{"formula": "wurtzite indium(III) phosphide", "sg": "P6₃mc", "lab value": "InP (P63mc): band gap = 1.42 eV (nanostructure, 300 K, photoluminescence)", "xc": "DFT-LDA", "calculated direct gap Eg,dir [eV]": 0.567}
{"formula": "orthorhombic Cu₃Mn", "sg": "Cmmm", "case": "+0.75% [010] uniaxial strain", "xc": "DFT (PBEsol)", "remark": "not the ground state", "a [Å]": 5.148, "unit-cell edge length b [Å]": 7.205, "unit cell dimension c [Å]": 2.578, "theoretical density [g/cm3]": 8.530, "average nearest-neighbor distance ⟨dNN⟩ [Å]": 2.562, "shortest center-to-vertex distance in the Cu coordination polyhedron [Å]": 2.562}
{"formula": "hexagonal Pb₃SeTe₂", "sg": "P-6m2", "xc": "PET-OMat-S (machine-learned potential)", "bulk elastic modulus [GPa]": 40}
{"formula": "LaCu3Sn2", "sg": "P6/mmm", "xc": "DFT (PBE)", "theoretical density [g/cm3]": 7.673, "average nearest-neighbor distance ⟨dNN⟩ [Å]": 2.794, "a [Å]": 5.829, "unit cell dimension c [Å]": 4.170, "average Cu-site bond length (8 nearest neighbors) [Å]": 2.797}
{"formula": "trigonal Al₃As₂Sb", "sg": "P3m1", "xc": "PET-OMat-S+D3(BJ) (machine-learned potential)", "formation energy [eV atom⁻¹]": -0.3}
{"formula": "cubic silver tantalate", "xc": "GW (G₀W₀@PBE)", "calculated band gap [eV]": 2.7}
{"formula": "trigonal AlGa₂P₃", "sg": "P3m1", "xc": "GFN1-xTB (tight binding)", "elastic stiffness constant C44 [GPa]": 33.63}
{"formula": "pyrochlore Mn₂O₇Y₂", "case": "without spin polarization", "xc": "DFT (PBEsol)", "energy relative to the FM-initialized state [meV per Mn atom]": 1216}
{"formula": "trigonal Se₃TaTeZr", "sg": "P3m1", "case": "with the lattice vectors of TaMoSe₃Te", "xc": "DFT (PBEsol)", "calculated band gap [eV]": 0.0}
{"formula": "geikielite (magnesium metatitanate)", "sg": "R-3", "lab value": "refractive index = 2.19 (geikielite (hexagonal), mean index)", "xc": "DFT (PBE)", "⟨ε∞⟩": 4.715, "direction-averaged n(0)": 2.171, "birefringence Δn (ne − no)": -0.294}
{"formula": "rhombohedral ordered Si₂.₅Ge₀.₅C₂", "sg": "R3m", "xc": "DFT-LDA", "mean atomic volume [Å³/atom]": 12}
{"formula": "ZrTi4N5", "sg": "R-3m", "xc": "DFT (PBEsol)", "mean atomic volume [Å³/atom]": 10}